Simulation summary

We ran r2SCAN meta-GGA on orthorhombic Al$_{6}$GaHf (Cmmm) and found that its volume is 16.8 Å³ per atom. We ran r2SCAN meta-GGA on monoclinic Ni$_{4}$Ti$_{3}$P$_{4}$ (Pm) and found that its volume is 13.1 Å³ per atom. We ran r2SCAN+U+rVV10 on KTiVBr6 (C2/c) and found that its volume is 31.1 Å³ per atom. When hexagonal Co$_{6}$HfGe$_{6}$ (P6/mmm) is calculated with r2SCAN meta-GGA, the volume is 12.8 Å³ per atom. When EuGdV2O8 (I-4m2) is calculated with r2SCAN meta-GGA, the volume is 13.8 Å³ per atom. When triclinic V$_{2}$HfMgO$_{6}$ (P1) is calculated with r2SCAN+U, the volume is 10.8 Å³ per atom. When rhombohedral InScTl$_{2}$I$_{6}$ (R3) is calculated with r2SCAN+rVV10, the volume is 42.0 Å³ per atom. When monoclinic Er₃PrS₆ (#11) is calculated with r2SCAN meta-GGA, the volume is 23.3 Å³ per atom. When tetragonal ZnPt$_{2}$Ni (I4/mmm) is calculated with r2SCAN meta-GGA, the volume is 13.7 Å³ per atom. When trigonal SnScTlF$_{6}$ (P3) is calculated with r2SCAN meta-GGA, the volume is 17.4 Å³ per atom. When orthorhombic IrMgCa (Pnma) is calculated with r2SCAN meta-GGA, the volume is 20.7 Å³ per atom. When rhombohedral CuCsH$_{2}$ (R$\bar{3}$m) is calculated with r2SCAN meta-GGA, the volume is 18.3 Å³ per atom. We ran r2SCAN meta-GGA on orthorhombic Ga$_{6}$InMg$_{6}$ (Immm) and found that its volume is 19.9 Å³ per atom. When monoclinic AgTlPSe$_{3}$ (P2$_{1}$/c) is calculated with r2SCAN+rVV10, the volume is 25.6 Å³ per atom. When orthorhombic SnMgAgSe$_{4}$ (Imma) is calculated with r2SCAN+rVV10, the volume is 23.8 Å³ per atom. When Ca2YHfAs4 (P2/m) is calculated with r2SCAN meta-GGA, the volume is 24.2 Å³ per atom. We ran r2SCAN meta-GGA on OsOF3 (P212121) and found that its volume is 12.2 Å³ per atom. We ran r2SCAN meta-GGA on tetragonal CuVGe$_{2}$ (P4/nmm) and found that its volume is 13.9 Å³ per atom. We ran r2SCAN+U+rVV10 on MoBr2Cl (Pmmn) and found that its volume is 28.6 Å³ per atom. When triclinic Sr$_{2}$B$_{2}$O$_{5}$ (P$\bar{1}$) is calculated with r2SCAN meta-GGA, the volume is 14.0 Å³ per atom. As measured, Sr2B2O5 (P21/c) has a volume of 13.56 Å³/atom (diffraction). We ran r2SCAN meta-GGA on orthorhombic Au$_{2}$Rh$_{2}$Ca$_{5}$ (Cmce) and found that its volume is 24.7 Å³ per atom. We ran r2SCAN meta-GGA on monoclinic In$_{2}$Au$_{3}$Ba$_{2}$ (C2/m) and found that its volume is 30.8 Å³ per atom. When cubic Zn$_{2}$ScY (Fm$\bar{3}$m) is calculated with r2SCAN meta-GGA, the volume is 20.6 Å³ per atom. When orthorhombic Co$_{2}$FeY$_{2}$ (Immm) is calculated with r2SCAN meta-GGA, the volume is 18.1 Å³ per atom. When Ti4VFe (C2/m) is calculated with r2SCAN meta-GGA, the volume is 15.3 Å³ per atom. We ran r2SCAN meta-GGA on rhombohedral Al$_{2}$IrBa (R3m) and found that its volume is 25.0 Å³ per atom. When orthorhombic BaNaP$_{3}$O$_{9}$ (P2$_{1}$2$_{1}$2$_{1}$) is calculated with r2SCAN meta-GGA, the volume is 14.1 Å³ per atom. Experiment gives BaNaP3O9 (P212121) a volume of 14.02 Å³/atom (diffraction). We ran r2SCAN meta-GGA on orthorhombic La$_{6}$Ge$_{2}$Si (Immm) and found that its volume is 30.0 Å³ per atom. When cubic InAgPdMg (F$\bar{4}$3m) is calculated with r2SCAN meta-GGA, the volume is 17.6 Å³ per atom. We ran r2SCAN meta-GGA on K2SeO4 (Pnma) and found that its volume is 16.9 Å³ per atom. In the lab, K2SeO4 (Pnma) shows a volume of 17.19 Å³/atom (diffraction). When monoclinic ordered AuBSe$_{0.5}$S$_{1.5}$ (C2) is calculated with r2SCAN meta-GGA, the volume is 16.7 Å³ per atom. When Cu2FeO4 (Imma) is calculated with r2SCAN+U, the volume is 10.2 Å³ per atom.